First-principles data

[HSE06] PdPt2SeS5, sheet: calculated band-gap energy = 2.15 eV
[r²SCAN] HfN4TiZr2 (space group R3m, rhombohedral), neutral antisite zirconium on the titanium sublattice, 32-atom supercell, elemental reference states: defect formation enthalpy ΔH_f = -0.03 eV
[PBEsol] In2GaAlN4 (space group R3m), (11-20) surface, 5.0 Å film: calculated band-gap energy = 0.54 eV
[PBE] CHfNTi (space group R3m, rhombohedral), sodium atom occupying a hafnium lattice site, site fraction 1/7: mean density of states in a window of roughly ±0.4 eV centred on E_F = 0.226 states/eV per atom
[PBE] BNbO4 (space group I41/amd), (110) surface, 8.8 Å film: electron affinity = 5.27 eV
[r²SCAN+D3(BJ)] ordered GaSe0.5S0.5 (space group P3m1, trigonal), neutral antisite gallium on the selenium sublattice (site 2 of 2), 32-atom supercell, elemental reference states (remark: doubtful: it includes the strain energy of another functional's geometry): defect formation enthalpy ΔH_f = 3.45 eV
[PBE+D3(BJ)] SnCuO2 (space group P4mm), sheet, 3 layers (remark: doubtful): mean density of states in a window of roughly ±0.2 eV centred on E_F = 0.348 states/eV per atom
[vdW-DF-cx] CHfN2Zr2(001) slab (space group Immm, orthorhombic), 4.9 Å slab: work function = 2.32 eV
[PBEsol+D3(BJ)] Al2AsIn3P4(11-20) slab (space group R3m, rhombohedral), 6.1 Å slab (remark: doubtful: it includes the strain energy of another functional's geometry): surface energy σ = 1.05 J/m^2
[PBEsol] normal spinel magnesium indium oxide: direction-averaged hole mass m_h (harmonic mean) = 1.433 m_0
[SevenNet-0 (machine-learned potential)] hexagonal titanium diboride(11-20) slab, 9.1 Å slab: surface energy σ = 3.33 J/m^2
[HSE06] rock-salt cadmium(II) oxide: calculated largest energy gap near the Fermi level = 0.902 eV, calculated gap between the highest occupied and lowest unoccupied levels = 0.902 eV; vs measured: band gap = 0.84 eV (100 K, thermoreflectance)
[LDA] ordered Mg0.25Zn0.75O (space group I-42m, tetragonal), neutral antisite magnesium on the zinc sublattice (site 1 of 2), +2.4% biaxial strain in the (001) plane, 32-atom supercell: calculated largest energy gap near the Fermi level = 1.472 eV, calculated gap between the highest occupied and lowest unoccupied levels = 1.472 eV; vs measured: Mg0.25Zn0.75O (alloy, wurtzite, P63mc): band gap = 3.8 eV (film, 300 K, optical absorption)
[LDA] ordered Ta0.5Nb0.5N(11-20) slab (space group P-6m2, hexagonal), 5.9 Å slab: mean density of states in a window of roughly ±0.2 eV centred on E_F = 0.645 states/eV per atom
[r²SCAN] D022 VAl3 (space group I4/mmm), In substituting for Al (site 1 of 2), 1 in 27: ΔE_sub = 1.21 eV
[PBE+D3(BJ)] carobbiite (potassium fluoride), (110) surface, 11.3 Å slab (remark: doubtful: it includes the strain energy of another functional's geometry): surface energy σ = 0.57 J/m^2
[PBE] CN2NbTi2(001) slab (space group Immm, orthorhombic), 4.6 Å slab: mean density of states in a window of roughly ±0.2 eV centred on E_F = 0.446 states/eV per atom
[PBE] C3Ta2Zr (space group Pmmn, orthorhombic): unit-cell parameter a = 3.210 angstrom, b = 4.554 angstrom, unit cell dimension c = 9.642 angstrom, density = 11.53 g cm⁻³, average nearest-neighbor distance = 2.247 angstrom, minimum atomic pair distance r_min = 2.236 angstrom
[PBE] Co2NiSi3Ti3(110) slab (space group Amm2, orthorhombic), 5.2 Å slab: work function = 4.14 eV
[PBE] tetragonal rutile vanadium dioxide (remark: doubtful: it includes the strain energy of another functional's geometry): heat of formation = -2.34 eV per atom; vs measured: formation enthalpy = -713 kJ/mol (tetragonal)
[PBE] NiSb2Sn (space group R3m, rhombohedral) (remark: without LO-TO splitting): highest Γ-point phonon frequency = 215 cm-1
[PBEsol] Co5Fe(11-20) slab (space group P-6m2, hexagonal), 4.9 Å slab: average nearest-neighbor distance = 2.351 angstrom, film thickness (nucleus to nucleus) = 3.688 angstrom, minimum atomic pair distance r_min = 2.342 angstrom
[HSE06] ordered Hf0.5Zr0.5O2(010) slab (space group P21/m, monoclinic), 3.6 Å slab: E_vac − E_VBM = 7.11 eV
[rev-vdW-DF2] ordered Sn0.5Ge0.5Se2 (space group P2/m, monoclinic): mean density of states in a window of roughly ±0.2 eV centred on E_F = 0.226 states/eV per atom
[PBEsol] Au2PSbSi (space group Amm2, orthorhombic): heat of formation = 0.20 eV per atom
[PBE] AsGaInSb(11-20) slab (space group R3m, rhombohedral), 6.6 Å slab: surface energy σ = 0.35 J/m^2
[PBEsol+D3(BJ)] ClF3Sr2 (space group R3m, rhombohedral): elastic stiffness coefficient c33 = 75.87 GPa, elastic stiffness coefficient c44 = 13.42 GPa
[PBEsol] EuCo9Si2 (space group I41/amd): unit-cell parameter a = 9.553 angstrom, unit cell dimension c = 6.213 angstrom
[HSE06@PBE] SiGe3O8 (space group C2): calculated band-gap energy = 5.70 eV
[PBEsol] AsIn3Sb2 (space group Imm2, orthorhombic), neutral vacant antimony site (site 2 of 2), -0.75% biaxial strain in the (100) plane (cubic {110}), 30-atom supercell: mean outward relaxation of the nearest neighbours around the defect = -0.197 angstrom, maximum displacement of a host atom from its unrelaxed position = 0.750 angstrom
[LDA] NaMo3Se3 (space group P63/m), Li substituting for Na, 1 in 4 (remark: doubtful: it includes the strain energy of another functional's geometry): ΔE_sub = 0.27 eV
[HSE06@PBE] CsCl-type CsAu (space group Pm-3m), (110) surface, 6.2 Å film: calculated band-gap energy = 2.07 eV; vs measured: bulk CsAu (Pm-3m): optical gap = 2.5 eV (strong excitonic absorption threshold, weaker absorption at lower energies, optical absorption)